At the r2SCAN level, Co8Ga7Ge5 (space group P3m1) shows a volume per atom of 13 Å³/atom.
At the r2SCAN+rVV10 level, BaLa3Ga4 (space group Pmm2) shows a volume per atom of 29 Å³/atom.
According to HSE06+D3, Cs6As2Se7 (space group P21/m) has a volume per atom of 38 Å³/atom.
At the r2SCAN+U+rVV10 level, copper(II) metavanadate (space group Pbam) shows a volume per atom of 12 Å³/atom.
At the r2SCAN+rVV10 level, HfMo3Cl10 (space group C2/m) shows a volume per atom of 28 Å³/atom.
At the r2SCAN+rVV10 level, KCu4Sn2 (space group R-3m) shows a volume per atom of 20 Å³/atom.
At the r2SCAN level, UNi4As2 (space group P42/mnm) (no spin) shows a volume per atom of 14 Å³/atom.
According to r2SCAN+rVV10, wurtzite indium monoantimonide has a volume per atom of 35 Å³/atom. Measurements on InSb (F-43m) find a volume of 33.98 Å³/atom (diffraction).
At the r2SCAN+rVV10 level, Li4BaSb2 (space group R-3m) shows a volume per atom of 25 Å³/atom.
At the r2SCAN level, Cu2TiF6 (space group P42/mnm) shows a volume per atom of 12 Å³/atom.
According to r2SCAN, Rh4IrCd2SiB2 (space group P4/mbm) has a volume per atom of 13 Å³/atom.
According to r2SCAN+rVV10, CsHfSbTe (space group R3m) has a volume per atom of 34 Å³/atom.
At the r2SCAN+U level, Mn2InTaO6 (space group R3) shows a volume per atom of 12 Å³/atom.
According to r2SCAN, Rb2MgCdF6 (space group P4/mmm) has a volume per atom of 15 Å³/atom.
At the r2SCAN level, Cu3Se2 (space group Imma) shows a volume per atom of 18 Å³/atom. Measurements on Cu3Se2 (P-421m) find a volume of 17.56 Å³/atom (diffraction).
At the r2SCAN level, Cu3Ta4O12 (space group Im-3) shows a volume per atom of 11 Å³/atom.